Simulation summary

With PBEsol, we obtain for ordered AlP$_{0.5}$Sb$_{0.5}$ (R3m) (+2.25% uniaxial strain along [0001], other dimensions held) a lowest optical phonon frequency at Γ (imaginary shown as negative) of 44.02 cm^-1.
Calculations on SrAgSi (P63/mmc) (on the lattice of SrCuSi) with r²SCAN yield a lowest optical phonon frequency at Γ (imaginary shown as negative) of 72.05 cm^-1.
With r²SCAN, we obtain for herzenbergite (tin monosulfide) (+2.4% biaxial strain in the (010) plane) a lowest optical phonon frequency at Γ (imaginary shown as negative) of 33.49 cm^-1, a mean κ$_{lat}$ (T = 300 K) of 2.875 W m⁻¹ K⁻¹ and a mean phonon thermal conductivity κ$_{ph}$ at 300 K, excluding phonon-isotope scattering of 2.964 W m⁻¹ K⁻¹. In the lab, unstrained SnS (Pnma) shows a thermal conductivity of 1.23 W/(m K) (polycrystal, 295 K, less the electrons' part, laser flash).
Calculations on InAl$_4$P$_4$Sb (R3m) (+1.5% uniaxial strain along [11-20]) with PET-OMat-S (machine-learned potential) yield a lowest optical phonon frequency at Γ (imaginary shown as negative) of 36.51 cm^-1.